crystal, space group, system, functional, remark, highest phonon wavenumber at q = 0 (without LO–TO splitting) [cm⁻¹], experiment
AgCu2AlS4, "I-42m, no. 121", -, PBEsol, without LO-TO splitting, 440, -
CrNi4, "I4/m, no. 87", with the lattice vectors of MoNi4, PET-OMat-S (machine-learned potential), without LO-TO splitting, 240, -
LiNa2BiCl6, "R3, no. 146", -, PBEsol, without LO-TO splitting, 252, -
ScZnPO, "P4/nmm, no. 129", -, PET-OMAD-S (machine-learned potential), without LO-TO splitting, 541, -
K2SrSiO4, "I-42m, no. 121", -, MACE-MPA-0 (machine-learned potential), without LO-TO splitting, 810, -
Ba2SrSeO6, "Fm-3m, no. 225", -, PBEsol, without LO-TO splitting, 716, -
rocksalt gallium phosphide, "Fm-3m, no. 225", -, PBEsol, without LO-TO splitting, 163, GaP (F-43m): highest zone-centre phonon 364.8 cm⁻¹ (far-infrared ellipsometry)
CoAuBi3, "P2_1/m, no. 11", (001) in-plane biaxial strain of +1%, PET-OMat-S (machine-learned potential), without LO-TO splitting, 198, -
BaMgC2O6, "R-3, no. 148", -, PBEsol, without LO-TO splitting, 1439, -
Hf2ZrGa3, "Cmmm, no. 65", -, HSE06, without LO-TO splitting, 220, -
fluorite-type nickel disilicide, -, -, LDA, without LO-TO splitting, 336, -
ordered In0.8Ga0.2As, "I-4, no. 82", -, PET-OMat-S (machine-learned potential), without LO-TO splitting, 225, "In0.8Ga0.2As (alloy, F-43m): highest zone-centre phonon 250 cm⁻¹ (far-infrared reflectivity)"
alpha-lead(II) oxide, "P4/nmm, no. 129", uniaxial strain ε = +1.5% along [001], r²SCAN+rVV10, without LO-TO splitting, 420, -
Al2CO, R-3m, +2% biaxial strain in the (11-20) plane, r²SCAN, without LO-TO splitting, 752, -
RbSc2F7, "Cmmm, no. 65", -, r²SCAN+D3(BJ)-ATM, without LO-TO splitting, 536, -
Sn3Si2Ge, "Imm2, no. 44", "biaxially strained by -1.5% in the (001) plane, cell otherwise fixed", GFN1-xTB (tight binding), without LO-TO splitting, 417, -
Sn2HfSiO8, "Cmm2, no. 35", -, PET-OMAD-S (machine-learned potential), without LO-TO splitting, 795, -
Be5STe4, R3m, +1% biaxial strain in the (10-10) plane, HSE06, without LO-TO splitting, 586, -
Zr2Nb2VN5, "P3m1, no. 156", -, PET-OMAD-S (machine-learned potential), without LO-TO splitting, 626, -
MgZrNi2, Fm-3m, -, vdW-DF2, without LO-TO splitting, 294, -
Ca2Au2PSb, "P3m1, no. 156", under 1 GPa, HSE06, without LO-TO splitting, 226, -
LaY2LuO6, P3m1, -0.5% biaxial strain in the (0001) plane, r²SCAN, without LO-TO splitting, 553, -
BiRhBr6, "C2, no. 5", -, LDA, without LO-TO splitting, 265, -
Ru3Si, "Fm-3m, no. 225", with the lattice vectors of Fe3Si, HSE06, without LO-TO splitting, 319, -
HfRuCuSi2, "I-4m2, no. 119", -, r²SCAN, without LO-TO splitting, 531, -
RaMg2S2O, "Immm, no. 71", -, r²SCAN, without LO-TO splitting, 693, -
Zr2Pt2GePb, "R3m, no. 160", -, r²SCAN, without LO-TO splitting, 231, -
LaH2Br, "R-3m, no. 166", under 3 GPa, rVV10, without LO-TO splitting, 1138, -
HfRuNiSi2, I-4m2, -, HSE06, without LO-TO splitting, 543, -
Cu2In, "Cmcm, no. 63", "biaxially strained by +1.5% in the (001) plane, cell otherwise fixed", HSE06, without LO-TO splitting, 195, -
O1-NiO2, P-3m1, -1.6% uniaxial strain along [1-100], HSE06+D3, without LO-TO splitting, 718, -
tungsten digermanide (WGe2), "I4/mmm, no. 139", -, HISS+SOC, without LO-TO splitting, 290, -